Computed values

1. HfRhPdAl (space group F4̄3m, No. 216): r²SCAN density of states at the Fermi energy 0.56 per eV per atom
2. Hf₂TiZn (space group P4/mmm, No. 123): r²SCAN bare conduction-electron plasma energy Ep 3.15 eV, lowest bare plasma energy over all polarisations 3.00 eV, energy of the lowest plasmon mode 16.01 eV, solar absorptance of an opaque sample 46 %, visible transmittance T_vis at a film thickness of 10 nm 25 %, spectral extent of optical hyperbolicity 0.00 eV
3. Sc₆N₅ (space group C2/m, No. 12): r²SCAN Sc 3d contribution to N(EF) in states per eV per Sc atom 0.33, N 2p contribution to N(EF) in states per eV per N atom 0.026
4. vanadyl molybdate (VMoO₅) (space group Cm, No. 8): r2SCAN+U largest sphere-integrated spin magnetic moment 0.63 μ_B [experimental value: VMoO5 (P4/n): ordered moment 0.41 μB (for V, 2 K, neutron powder diffraction)]